Compound; Space group; System; Functional; Remark; Result; expt.
orthorhombic TiHfSiGe; Pmmm; -; DFT-PBE; -; formation energy -0.5 eV/atom; -
monoclinic AsP3; Cm; -; DFT-r2SCAN; doubtful: it includes the strain energy of another functional's geometry; formation energy 0.0 eV/atom; -
orthorhombic FeCoPtNi; Pmmm; biaxially strained by +2% in the (001) plane, cell otherwise fixed; DFT (LDA); -; "DOS near E_F (about ±0.2 eV) 0.821 states/eV per atom; spin polarisation of the electronic states near the Fermi level -45.02 %; max. atomic spin moment m_s 2.839 Bohr magnetons"; -
tetragonal HgSnS2; P4/mmm; -; DFT-PBEsol; -; lowest optical phonon frequency at Γ (imaginary shown as negative) 41.21 cm^-1; -
monoclinic SnSi5Ge6; Cm; -; rev-vdW-DF2; doubtful: it includes the strain energy of another functional's geometry; formation energy 0.1 eV/atom; -
wurtzite InAs; P63mc; -2% uniaxial strain along [1-100]; GFN1-xTB (tight binding); -; lowest optical phonon frequency at Γ (imaginary shown as negative) 10.03 cm^-1; -
FeCu3Co4Mn4Ni4; I4mm; at 10 GPa; DFT-PBE; -; "DOS near E_F (about ±0.4 eV) 0.907 states/eV per atom; spin polarisation of the electronic states near the Fermi level 11.14 %; max. atomic spin moment m_s 2.757 Bohr magnetons"; -
tetragonal SiWS5; I4mm; -; DFT-PBEsol; -; calculated band-gap energy 0.0 eV; -
hexagonal SiSn; P-6m2; -; GFN1-xTB (tight binding); -; "G_H 23.43 GPa; E_VRH 63.19 GPa; elastic stiffness constant C11 104.0 GPa; elastic stiffness constant C12 53.21 GPa; elastic stiffness constant C13 50.21 GPa; elastic stiffness constant C33 109.8 GPa"; -
Ge2Ga2Te5; Cm; -; DFT-PBE; -; mean distance between the gallium site and the 6 closest atoms 2.947 Å; -
monoclinic WMoS2Se2; Pm; biaxial ε_∥ = -4.5%, (001) plane; PBE+D3(BJ); -; calculated band-gap energy 0.9 eV; WMoS2Se2 (alloy, P63/mmc): optical gap = 1.74 eV (nanostructure, UV-Vis absorbance)
orthorhombic Ti2SiGe; Pmmm; -; DFT (LDA); -; formation energy -0.5 eV/atom; -
tetragonal HfNb2N3; P4/mmm; -; DFT-r2SCAN; -; formation energy -1.4 eV/atom; -
rhombohedral MnCo3Ni; R3m; under an applied pressure of 4 GPa; MEAM (force field); -; mean atomic volume 11 Å3/atom; -
Sr2ZrSnO6; P4/m; -; DFT-PBEsol; -; average electron effective mass 0.45 m_e; -
tetragonal VTiCoSi2; I-4m2; -; PET-OMat-S (machine-learned potential); without LO-TO splitting; highest Γ-point phonon frequency 572 cm^-1; -